Simulation summary

## alpha′-InAg₃
r2SCAN results
volume: 18.4 Å³/atom
expt.: volume = 17.79 Å³/atom (diffraction)

## HgCaPH (P6₃mc, hexagonal)
SevenNet-l3i5 (machine-learned potential) results
remark: without LO-TO splitting
highest zone-center phonon frequency: 1271 cm-1

## CdAgCe (P6̄2m, hexagonal), on the lattice of CeCuCd
r2SCAN results
density of states within about 0.2 eV of the Fermi level: 1.538 states/eV per atom

## CoCaF₆ (R3̄m, rhombohedral)
r2SCAN results
formation energy: -2.68 eV/atom

## BiAuPd₅ (P4/mmm, tetragonal)
SCAN results
volume: 17.5 Å³/atom

## ordered TiSi₀.₅Ge₀.₅O₄ (I4̄m2, tetragonal)
PBEsol results
mean electron effective mass: 3.83 m_e

## Na₂AgCl₃ (P3̄m1, trigonal)
HSE06 results
lowest optical phonon at the zone centre (negative if imaginary): 58.68 cm⁻¹

## InTi₄O₃ (P6₃/mmc, hexagonal)
GFN1-xTB (tight binding) results
remark: doubtful: it relaxed to a cell whose proportions differ from the given one's by over 8%
volume: 10.0 Å³/atom

## TeSe (F4̄3m, cubic)
PET-OMAD-S (machine-learned potential) results
formation energy: 0.52 eV/atom

## Sc3GaAl4N8 (Cm)
r2SCAN results
calculated smallest direct gap: 3.733 eV

## Cu₅CoRu₂ (P3m1, trigonal)
vdW-DF-C09 results
density of states within about 0.2 eV of the Fermi level: 0.899 states/eV per atom
spin polarisation near the Fermi level: -9.88 %
largest spin moment on one atom: 1.205 μB

## ScSiSe₃ (R3̄, rhombohedral)
PET-MAD-S 1.6+D3(BJ) (machine-learned potential) results
volume: 24.2 Å³/atom